1. PdSeO3 [P21/m]: hybrid DFT (HSE06) computed direct gap Eg^dir 3.22 eV, computed Eg^SOC 2.80 eV; vs expt.: PdSeO3 (P21/m): optical gap 2.71 eV (nanostructure, 2 layers, UV-vis absorption)
2. monoclinic Ac4Fe4NiGe7 [Cm, monoclinic]: DFT (r2SCAN) computed Eg 0.00 eV
3. monoclinic Lu2RuO5 [P2_1/c, monoclinic]: hybrid DFT (HSE06) computed Eg 2.22 eV
4. Fe2Al5Ge3 [P3m1]: DFT (r2SCAN) (remark: the magnetic order is undecided) maximum local magnetic moment 2.69 Bohr magnetons, absolute value of the spin polarization at EF 2 %, energy advantage of parallel spin alignment over the best alternative arrangement 0.0 meV per magnetic atom
5. hexagonal Pb2PoS [P6_3/mmc, hexagonal]: DFT (r2SCAN) V/N 31.9 Å3/atom
6. tetragonal Cs2MgNbTe4 [I-42m, tetragonal], double counting: fixed, bands: pbesol, kelvin: 600: PBEsol+DMFT at 600 K with a fixed double counting relative DMFT spectral weight of the magnetic ions at the poorer gap edge (taken as 0 for no gap or a gap set by a wide band) 0.00 %
7. monoclinic Mg3VO4 [P2/c, monoclinic]: r2SCAN+U, under hydrostatic pressure bulk modulus from hydrostatic compression 171 GPa
8. orthorhombic TiTaCr [Imma, orthorhombic]: DFT (r2SCAN) ρ 9.53 g/cm^3, cohesive energy (E_coh) 5.19 eV per atom, D(EF) 1.214 per eV per atom